compound & space group & system & method & remark & result & measured \\
\hline
CuNbO$_{3}$F & P$\bar{1}$ & - & r²SCAN & - & K$_{0}$ 94 GPa & - \\
MnGa$_{2}$F$_{6}$ & Pnma & - & r²SCAN & - & net magnetic moment μ 0.00 Bohr magnetons per atom & - \\
Be16InGe15As32 & P-4 & - & r2SCANh & - & net magnetic moment μ 0.00 Bohr magnetons per atom & - \\
ScNi2In & Fm-3m & (221) surface, no spin & r²SCAN & - & work function 3.64 eV & - \\
γ′-trinickel aluminide & - & - & r²SCAN & - & volumetric mass density 7.71 g/cm³; decomposition energy ΔE$_{d}$ (compound minus competing phases) -35 meV atom⁻¹; cohesive energy per atom 4.80 eV/atom; density of states at the Fermi level 0.50 per eV per atom & density = 7.5 g/cm³, cohesive energy = 4.62 eV per atom (L1_2) \\
YNiAg & Pmma & - & r²SCAN & - & heat of formation -0.28 eV/atom & - \\
Rb$_{2}$MgCl$_{4}$ & I4/mmm & - & EOM-CCSD & - & mean photon energy of the F-centre absorption band by equation-of-motion CCSD 2.88 eV; EOM-CCSD energy of the lowest component of the F-centre absorption band 2.64 eV; EOM-CCSD splitting of the F-centre absorption band 0.37 eV & - \\
Nb3V & Fm-3m & (210) surface & r²SCAN & - & γ$_{surf}$ 2.41 J m⁻² & - \\
Ba3NiO5 & I4/mcm & - & r²SCAN & - & volumetric mass density 5.97 g/cm³; decomposition energy ΔE$_{d}$ (compound minus competing phases) 73 meV atom⁻¹; cohesive energy per atom 5.02 eV/atom; density of states at the Fermi level 0.38 per eV per atom & - \\
Li3Ca2 & R-3m & (0001) surface & r²SCAN & on (0001), N next to Ca, H to Ca and Li & NH$_{3}$ dissociation barrier starting from the gas-phase molecule at the r2SCAN level 0.12 eV; r2SCAN NH$_{3}$* dissociation barrier 0.94 eV; transition-state energy E$_{TS}$ for dissociative adsorption of NH$_{3}$ (r²SCAN) 0.115 eV & - \\
YTe$_{7}$S$_{16}$ & R$\bar{3}$m & - & HSE06+D3 & - & volumetric mass density 4.45 g/cm³; decomposition energy ΔE$_{d}$ (compound minus competing phases) 172 meV atom⁻¹ & - \\
NaTaN2 & I-42d & (111) surface & r²SCAN & may be polar & γ$_{surf}$ 1.81 J m⁻² & - \\
WSi(001) & P4/nmm & - & RPBE & - & CO adsorption energy (RPBE) -0.461 eV & - \\
NaAuGe & Imm2 & - & r²SCAN & - & mean atomic volume 20.1 Å3/atom & volume = 20.09 Å³/atom (diffraction) \\
Cu$_{2}$ZnTiSe$_{4}$(230) & Pmn2$_{1}$ & - & r²SCAN & - & γ$_{surf}$ 0.34 J m⁻² & - \\
Zr$_{3}$NbO & Pm$\bar{3}$m & - & r²SCAN & - & rigidity modulus 65 GPa; Young's modulus 170 GPa & - \\
InNb$_{3}$O$_{9}$ & P2$_{1}$/m & - & HSE & - & theoretical energy gap 4.02 eV & - \\
K$_{2}$Dy$_{4}$Cu$_{4}$Se$_{9}$ & C2/m & - & r²SCAN & - & heat of formation -1.51 eV/atom & - \\
In7Te10 & R32 & - & r2SCAN+rVV10 & - & rigidity modulus 12 GPa; Young's modulus 30 GPa & - \\
AgAlSnS4 & I-4 & (100) surface & r²SCAN & perhaps lowered by a distortion & γ$_{surf}$ 0.51 J m⁻² & - \\
Cu$_{7}$TlP$_{16}$ & P1 & - & r²SCAN & - & mean atomic volume 17.6 Å3/atom & - \\
Y3AlO6 & Cmc21 & - & r²SCAN & - & rigidity modulus 71 GPa; Young's modulus 184 GPa & - \\
Ti$_{16}$GaSi$_{31}$ & C2 & - & GGA-PBEsol & - & mean atomic volume 13.9 Å3/atom & - \\
Ba$_{6}$Y$_{2}$Al$_{4}$O$_{15}$(101) & P2/c & - & r²SCAN & - & ionisation energy 4.10 eV & - \\
Sc5Sb4Se & Immm & (103) surface & r2SCAN+rVV10 & - & γ$_{surf}$ 0.87 J m⁻² & - \\
HfMnIr$_{2}$ & P4/mmm & - & r²SCAN & - & net magnetic moment μ 0.00 Bohr magnetons per atom & - \\
Ag$_{2}$HgSiTe$_{4}$ & I$\bar{4}$2m & Ni substituting for Ag & the study of a defect (r2SCAN+rVV10, along one configuration coordinate) & - & defect luminescence FWHM at 300 K 0.19 eV; total Huang-Rhys (HR) factor of the defect centre 6.4 & - \\
Gd$_{3}$Al & Pm$\bar{3}$m & - & r²SCAN & - & heat of formation -0.22 eV/atom & - \\
Nd$_{3}$NS$_{3}$ & Pnma & - & r2SCAN+rVV10 & - & interband spacing to the next-higher band at the electron band edge 0.53 eV; minimum splitting between the top two valence bands near the VBM 0.06 eV; lowest hole effective mass in any crystal direction 0.75 m_0; largest principal effective mass of holes 1.97 m_0; splitting between the spin-up and spin-down valence band maxima 0.00 eV; energy separation between the highest and second-highest valence bands at the VBM k-point 0.23 eV & - \\
LuBi$_{3}$O$_{6}$ & R$\bar{3}$ & - & r²SCAN & - & rigidity modulus 35 GPa; Young's modulus 87 GPa & - \\
ScNbO4 & C2/c & - & r²SCAN & - & electronic part of the relative permittivity at the r²SCAN level 5.16 & - \\
BaGa4O7 & C2/c & V on Ga's site & the study of a defect in HSE06 (with r2SCAN's lattice and size correction) & - & HSE06 donor ionization energy 1.52 eV; HSE06 energy separation between the deepest defect level and the nearest band edge 1.52 eV & - \\